formula  symmetry  functional  remark  result  lab value
C14 TiCr2  P63/mmc  RPBE  -  G_iso 70.9 GPa; Young's modulus of a randomly oriented polycrystal 189 GPa; ν (polycrystalline) 0.331; elastic stiffness constant C11 299 GPa; elastic stiffness constant C12 129 GPa; elastic stiffness constant C13 135 GPa  -
GdB6  Pm-3m  B3LYP  -  G_iso 101 GPa; Young's modulus of a randomly oriented polycrystal 254 GPa; ν (polycrystalline) 0.259; elastic stiffness constant C11 470 GPa; elastic stiffness constant C12 28.8 GPa; elastic stiffness constant C13 28.8 GPa  Young's modulus 209 GPa (polycrystal, 96.7% dense), C11 467 GPa (single crystal, 200 K, ultrasonic), C12 51 GPa (single crystal, 200 K, ultrasonic)
Cs2W3O12Te  #173  PBE+U  -  G_iso 24.5 GPa; Young's modulus of a randomly oriented polycrystal 62.5 GPa; ν (polycrystalline) 0.278; elastic stiffness constant C11 150 GPa; elastic stiffness constant C12 57.5 GPa; elastic stiffness constant C13 21.4 GPa  -
L12 Ni3Si  -  rev-vdW-DF2  -  G_iso 105 GPa; Young's modulus of a randomly oriented polycrystal 273 GPa; ν (polycrystalline) 0.294; elastic stiffness constant C11 320 GPa; elastic stiffness constant C12 171 GPa; elastic stiffness constant C13 171 GPa  Young's modulus 139.3 GPa
TiOCl  Pmmn  DFT (r2SCAN)  -  G_iso 21.0 GPa; Young's modulus of a randomly oriented polycrystal 51.3 GPa; ν (polycrystalline) 0.218; elastic stiffness constant C11 82.1 GPa; elastic stiffness constant C12 25.3 GPa; elastic stiffness constant C13 10.1 GPa  -
rock-salt LiCl  Fm-3m  B3LYP  -  G_iso 18.7 GPa; Young's modulus of a randomly oriented polycrystal 46.8 GPa; ν (polycrystalline) 0.253; elastic stiffness constant C11 46.7 GPa; elastic stiffness constant C12 24.0 GPa; elastic stiffness constant C13 24.0 GPa  shear modulus 19.23 GPa (NaCl structure, polycrystal, 298 K, Voigt-Reuss-Hill average of single-crystal constants, from single-crystal elastic constants), Young's modulus 47.97 GPa (NaCl structure, polycrystal, 298 K, Voigt-Reuss-Hill average of single-crystal constants, from single-crystal elastic constants), Poisson's ratio 0.217 (rock salt, 300 K, Hill average of measured single-crystal constants, ultrasonic pulse), C11 49.27 GPa (single crystal, 295 K), C12 22.8 GPa (NaCl structure, single crystal, 298 K, adiabatic, ultrasonic)
rhombohedral B4C  -  vdW-DF3-opt2  -  G_iso 175 GPa; Young's modulus of a randomly oriented polycrystal 418 GPa; ν (polycrystalline) 0.197; elastic stiffness constant C11 501 GPa; elastic stiffness constant C12 119 GPa; elastic stiffness constant C13 77.0 GPa  shear modulus 191 GPa (typical polycrystalline ceramic, density 2.52 g/cm3), Young's modulus 450 GPa, Poisson's ratio 0.17 (ceramic, hot pressed)
A15 SnNb3  #223  DFT (PBEsol)  -  G_iso 36.4 GPa; Young's modulus of a randomly oriented polycrystal 102 GPa; ν (polycrystalline) 0.404; elastic stiffness constant C11 232 GPa; elastic stiffness constant C12 151 GPa; elastic stiffness constant C13 151 GPa  Young's modulus 130 GPa (A15, polycrystal, 300 K, reacted layer, about 1-2 at.% Cu, slightly Sn-poor, vibrating reed), C11 253.8 GPa (single crystal, 300 K, ultrasonic velocity), C12 112.4 GPa (single crystal, 300 K, ultrasonic velocity)
pyrite-type NiS2  #205  optB86b-vdW  -  G_iso 49.8 GPa; Young's modulus of a randomly oriented polycrystal 129 GPa; ν (polycrystalline) 0.293; elastic stiffness constant C11 158 GPa; elastic stiffness constant C12 76.2 GPa; elastic stiffness constant C13 76.2 GPa  -
rock-salt YbS  #225  optB88-vdW  -  G_iso 52.2 GPa; Young's modulus of a randomly oriented polycrystal 113 GPa; ν (polycrystalline) 0.0857; elastic stiffness constant C11 155 GPa; elastic stiffness constant C12 -9.1 GPa; elastic stiffness constant C13 -9.1 GPa  -
AlYO3 perovskite  -  LAK  -  G_iso 125 GPa; Young's modulus of a randomly oriented polycrystal 312 GPa; ν (polycrystalline) 0.249; elastic stiffness constant C11 309 GPa; elastic stiffness constant C12 137 GPa; elastic stiffness constant C13 126 GPa  -
θ-CuAl2  I4/mcm  vdW-DF3-opt2  -  G_iso 39.6 GPa; Young's modulus of a randomly oriented polycrystal 105 GPa; ν (polycrystalline) 0.326; elastic stiffness constant C11 178 GPa; elastic stiffness constant C12 64.2 GPa; elastic stiffness constant C13 57.0 GPa  shear modulus 41.4 GPa (4.2 K, ultrasonic pulse-echo), Young's modulus 109.9 GPa (theta phase, 4.2 K, pulse-echo-overlap ultrasound), Poisson's ratio 0.34
AlB2-type TiB2  P6/mmm  DFT (r2SCAN)  -  G_iso 266 GPa; Young's modulus of a randomly oriented polycrystal 596 GPa; ν (polycrystalline) 0.119; elastic stiffness constant C11 676 GPa; elastic stiffness constant C12 66.8 GPa; elastic stiffness constant C13 106 GPa  shear modulus 255 GPa (polycrystal, 293 K, evaluated trend of published measurements), Young's modulus 551 GPa (hexagonal, ceramic, hot pressed), Poisson's ratio 0.11 (ceramic, hot pressed), C11 690 GPa (single crystal), C12 48.98 GPa (single crystal, 300 K), C13 98.4 GPa (single crystal, 300 K, rectangular parallelepiped resonance)
MnNaF3  #62  HSEsol  -  G_iso 29.7 GPa; Young's modulus of a randomly oriented polycrystal 77.7 GPa; ν (polycrystalline) 0.311; elastic stiffness constant C11 127 GPa; elastic stiffness constant C12 44.5 GPa; elastic stiffness constant C13 56.1 GPa  -
RbTiO5P  #33  optB88-vdW  -  G_iso 51.8 GPa; Young's modulus of a randomly oriented polycrystal 129 GPa; ν (polycrystalline) 0.249; elastic stiffness constant C11 159 GPa; elastic stiffness constant C12 42.8 GPa; elastic stiffness constant C13 47.5 GPa  -
FeGe(OH)6  P1  HSEsol  -  G_iso 57.7 GPa; Young's modulus of a randomly oriented polycrystal 144 GPa; ν (polycrystalline) 0.243  -
cubic TaKO3  -  HSE06+D3  -  G_iso 142 GPa; Young's modulus of a randomly oriented polycrystal 352 GPa; ν (polycrystalline) 0.236; elastic stiffness constant C11 497 GPa; elastic stiffness constant C12 84.4 GPa; elastic stiffness constant C13 84.4 GPa  shear modulus 124 GPa, Young's modulus 316 GPa, Poisson's ratio 0.27, C11 393.6 GPa, C12 102.7 GPa (cubic perovskite, single crystal, Brillouin scattering)
mullite-type Mn2BiO5  -  r2SCAN+D3  -  G_iso 76.4 GPa; Young's modulus of a randomly oriented polycrystal 197 GPa; ν (polycrystalline) 0.288; elastic stiffness constant C11 173 GPa; elastic stiffness constant C12 112 GPa; elastic stiffness constant C13 95.4 GPa  -
rutile ZnF2  #136  MS2  -  G_iso 37.9 GPa; Young's modulus of a randomly oriented polycrystal 102 GPa; ν (polycrystalline) 0.352; elastic stiffness constant C11 134 GPa; elastic stiffness constant C12 96.1 GPa; elastic stiffness constant C13 98.0 GPa  shear modulus 39.33 GPa (rutile, 298 K, Hill average of single-crystal constants, ultrasonic pulse), Poisson's ratio 0.341 (rutile, 298 K, Hill average of single-crystal constants, ultrasonic pulse), C11 125.5 GPa, C12 91.8 GPa, C13 83 GPa
pyrochlore Ti2Y2O7  -  DFT (PBE)  -  G_iso 99.4 GPa; Young's modulus of a randomly oriented polycrystal 253 GPa; ν (polycrystalline) 0.273; elastic stiffness constant C11 332 GPa; elastic stiffness constant C12 112 GPa; elastic stiffness constant C13 112 GPa  C11 329.5 GPa (single crystal, resonant ultrasound spectroscopy)
scheelite-type WBaO4  #88  r2SCANh  -  G_iso 26.8 GPa; Young's modulus of a randomly oriented polycrystal 70.4 GPa; ν (polycrystalline) 0.315; elastic stiffness constant C11 100 GPa; elastic stiffness constant C12 57.3 GPa; elastic stiffness constant C13 43.6 GPa  -
rutile SnO2  -  DFT (r2SCAN)  -  G_iso 98.2 GPa; Young's modulus of a randomly oriented polycrystal 254 GPa; elastic stiffness constant C11 252 GPa; elastic stiffness constant C12 173 GPa; elastic stiffness constant C13 151 GPa; elastic stiffness constant C33 437 GPa  shear modulus 101.8 GPa (rutile), Young's modulus 263 GPa (298 K), C11 261.7 GPa (single crystal), C12 177 GPa (single crystal, ultrasonic pulse superposition), C13 156 GPa (single crystal, ultrasonic pulse superposition), C33 449 GPa (single crystal, ultrasonic pulse superposition)
bromargyrite (AgBr)  -  optB88-vdW  -  G_iso 9.94 GPa; Young's modulus of a randomly oriented polycrystal 27.8 GPa; ν (polycrystalline) 0.397; elastic stiffness constant C11 67.6 GPa; elastic stiffness constant C12 33.4 GPa; elastic stiffness constant C13 33.4 GPa  shear modulus 9 GPa (rocksalt), Young's modulus 24.7 GPa, Poisson's ratio 0.401 (isotropic-solid value), C11 56.2 GPa (rock salt, single crystal), C12 32.8 GPa (rock salt, single crystal)
AgYbGe  #189  SCAN  -  G_iso 37.8 GPa; Young's modulus of a randomly oriented polycrystal 98.2 GPa; ν (polycrystalline) 0.297; elastic stiffness constant C11 120 GPa; elastic stiffness constant C12 51.3 GPa; elastic stiffness constant C13 67.6 GPa  C11 61.8 GPa (hexagonal, single crystal, 4.2 K, zero field, ultrasonic phase comparison)
schreibersite (Fe3P)  -  DFT (r2SCAN)  -  G_iso 73.5 GPa; Young's modulus of a randomly oriented polycrystal 194 GPa; ν (polycrystalline) 0.319; elastic stiffness constant C11 245 GPa; elastic stiffness constant C12 175 GPa; elastic stiffness constant C13 120 GPa  -
Mo  -  HSEsol  -  G_iso 148 GPa; Young's modulus of a randomly oriented polycrystal 382 GPa; ν (polycrystalline) 0.290; elastic stiffness constant C11 564 GPa; elastic stiffness constant C12 172 GPa; elastic stiffness constant C13 172 GPa  shear modulus 122 GPa (298 K), Young's modulus 324 GPa (wire), Poisson's ratio 0.32, C11 460 GPa (single crystal, 293 K, ultrasonic), C12 179 GPa (single crystal)
bertrandite (Be4Si2O9H2)  -  r2SCANh  -  G_iso 80.6 GPa; Young's modulus of a randomly oriented polycrystal 179 GPa; ν (polycrystalline) 0.111; elastic stiffness constant C11 232 GPa; elastic stiffness constant C12 7.9 GPa; elastic stiffness constant C13 25.3 GPa  -
CuAs2O4  P42/mbc  r2SCAN+rVV10  -  G_iso 17.8 GPa; Young's modulus of a randomly oriented polycrystal 47.0 GPa; ν (polycrystalline) 0.323; elastic stiffness constant C11 45.5 GPa; elastic stiffness constant C12 39.2 GPa; elastic stiffness constant C13 23.6 GPa  -
orthorhombic CsPbBr3  Pnma  rev-vdW-DF2  it relaxed far from the starting structure  G_iso 6.55 GPa; Young's modulus of a randomly oriented polycrystal 17.5 GPa; ν (polycrystalline) 0.335; elastic stiffness constant C11 30.5 GPa; elastic stiffness constant C12 12.8 GPa; elastic stiffness constant C13 17.1 GPa  Young's modulus 15.8 GPa
zircon (ZrSiO4)  -  r2SCANh  -  G_iso 109 GPa; Young's modulus of a randomly oriented polycrystal 283 GPa; ν (polycrystalline) 0.297; elastic stiffness constant C11 429 GPa; elastic stiffness constant C12 68.5 GPa; elastic stiffness constant C13 158 GPa  shear modulus 98.5 GPa (zircon, 293 K, resonant ultrasound spectroscopy), Young's modulus 195 GPa (zircon, ceramic, 298 K, monolithic, average of four samples, flexure load-deflection), Poisson's ratio 0.25 (zircon, 298 K), C11 423 GPa (zircon), C12 70.3 GPa (zircon, single crystal, set iii of three), C13 149.5 GPa (zircon, single crystal, nonmetamict)
fluorite ThO2  -  DFT (LDA)  -  G_iso 101 GPa; Young's modulus of a randomly oriented polycrystal 262 GPa; ν (polycrystalline) 0.296; elastic stiffness constant C11 386 GPa; elastic stiffness constant C12 129 GPa; elastic stiffness constant C13 129 GPa  shear modulus 94.2 GPa (thorianite, fluorite type), Young's modulus 250 GPa (298 K, isotropic average from single-crystal elastic constants), Poisson's ratio 0.28 (303 K, density 9700 kg/m3), C11 367 GPa (fluorite, single crystal), C12 106 GPa (fluorite, single crystal)
Re2P  Pnma  BEEF-vdW  -  G_iso 186 GPa; Young's modulus of a randomly oriented polycrystal 461 GPa; ν (polycrystalline) 0.240; elastic stiffness constant C11 629 GPa; elastic stiffness constant C12 195 GPa; elastic stiffness constant C13 185 GPa  -